Calculated properties

Within hybrid DFT (HSE06), orthorhombic Ag₆NiRh₂Au₃ in #65 is found to have a V/N of 16.6 Å3/atom.

Within hybrid DFT (HSE06), a scandium-for-tantalum substitution in orthorhombic TaNi₅ in #65 (1-in-6 replacement) is found to have a N(E) within ~0.4 eV of EF of 0.492 states/eV per atom.

Within DFT (r2SCAN), tetragonal MgScHf(100) surface in #129 (11.1-Å-thick slab) is found to have a calculated band-gap energy of 0.00 eV.

Experimentally, Sb2SSe2 (alloy, Pnma) has a band gap of 1.25 eV (nanostructure, optical absorption). Within HSE06+D3, an ultrathin sheet of rhombohedral Sb₂SSe₂ in #160 (1-layer) is found to have a calculated min. direct gap of 1.410 eV and a hole effective mass (harmonic mean over directions) of 0.633 m₀.